First-principles data

Q: What does HSE12 give for Sr2Ir2AlSi (P4mm) (-3% biaxial strain in the (001) plane) (remark: without LO-TO splitting)?
A: The top optical phonon is 400 cm-1.

Q: What does r2SCAN give for Ga₃BNP₃ (Cm, No. 8) (on the lattice of Ga3BNAs3) (remark: without LO-TO splitting)?
A: The top optical phonon is 718 cm-1.

Q: What does PBEsol+D3(BJ) give for CsH₂I (Pmmn, No. 59) (remark: without LO-TO splitting)?
A: The top optical phonon is 4058 cm-1.

Task: estimate the PET-OMAD-S (machine-learned potential) result for PdAg (Pmmn, No. 59) (remark: without LO-TO splitting).
Answer: top optical phonon 204 cm-1

Task: estimate the r2SCAN result for MoN₂ (P6₃/mmc, No. 194) (at 5 GPa) (remark: without LO-TO splitting).
Answer: top optical phonon 1154 cm-1

Q: What does PET-MAD-S 1.6 (machine-learned potential) give for CuO (P42/mmc) (-1.6% uniaxial strain along [100]) (remark: without LO-TO splitting)?
A: The top optical phonon is 543 cm-1.
Measurements on unstrained CuO (monoclinic (tenorite), C2/c) find a highest zone-centre phonon of 625 cm⁻¹ (powder, 300 K, Raman spectroscopy).

Q: What does PET-MAD-S 1.6 (machine-learned potential) give for Sr₆STeSe₄ (C2/m, No. 12) (remark: without LO-TO splitting)?
A: The top optical phonon is 209 cm-1.

Q: What does PBEsol give for TaMo5Ir2 (P-4m2) (remark: without LO-TO splitting)?
A: The top optical phonon is 302 cm-1.

Q: What does PET-OMAD-S (machine-learned potential) give for Zn2Si (Fm-3m) (remark: without LO-TO splitting)?
A: The top optical phonon is 233 cm-1.

Q: What does PET-OMat-S+D3(BJ) (machine-learned potential) give for TiSeHI (R3m) (remark: without LO-TO splitting)?
A: The top optical phonon is 935 cm-1.

Task: estimate the PBEsol result for Ga₄Al₂Sb₃P₃ (P3m1, No. 156) (remark: without LO-TO splitting).
Answer: top optical phonon 423 cm-1

Task: estimate the r2SCAN+D3(BJ) result for GaBrI₂ (P1̄, No. 2) (at 4 GPa) (remark: without LO-TO splitting).
Answer: top optical phonon 302 cm-1

Q: What does CAM-B3LYP give for CdAlSbSe (R3m, No. 160) (remark: without LO-TO splitting)?
A: The top optical phonon is 346 cm-1.

Task: estimate the rVV10 result for NbSTe (P3m1, No. 156) (remark: without LO-TO splitting).
Answer: top optical phonon 321 cm-1

Task: estimate the PBEsol result for Y₂ZrP₃ (I4/mmm, No. 139) (+1% biaxial strain in the (001) plane, other dimensions held) (remark: without LO-TO splitting).
Answer: top optical phonon 338 cm-1

Q: What does r2SCAN give for CuHg₂InSe₄ (I4̄, No. 82) (+0.5% biaxial strain in the (001) plane) (remark: without LO-TO splitting)?
A: The top optical phonon is 208 cm-1.

Q: What does AM05 give for B2 CoAl (Pm3̄m, No. 221) (+1.5% shear strain between [001] and [110]) (remark: without LO-TO splitting)?
A: The top optical phonon is 357 cm-1.

Q: What does HISS give for gamma-CuTi-type TiAg (remark: without LO-TO splitting)?
A: The top optical phonon is 328 cm-1.

Task: estimate the HSE06 result for Ca2MgGa3 (R-3m) (remark: without LO-TO splitting).
Answer: top optical phonon 302 cm-1

Task: estimate the BEEF-vdW result for InGa3N4 (Pmm2) (remark: without LO-TO splitting).
Answer: top optical phonon 643 cm-1

Task: estimate the r2SCAN result for LiCd2AlSe4 (I-42m) (remark: without LO-TO splitting).
Answer: top optical phonon 354 cm-1

Task: estimate the MACE-MPA-0+D3(BJ) (machine-learned potential) result for CaH₄S₂Br₂ (C2/m, No. 12) (remark: without LO-TO splitting).
Answer: top optical phonon 2425 cm-1

Task: estimate the MACE-MPA-0 (machine-learned potential) result for ordered In₀.₅Ga₀.₅As (Cm, No. 8) (on the lattice of InGaSb2) (remark: without LO-TO splitting).
Answer: top optical phonon 173 cm-1

Task: estimate the r2SCAN+D3(BJ) result for Cd₂Sc₃InO₈ (R3̄m, No. 166) (-3.6% biaxial strain in the (0001) plane) (remark: without LO-TO splitting).
Answer: top optical phonon 671 cm-1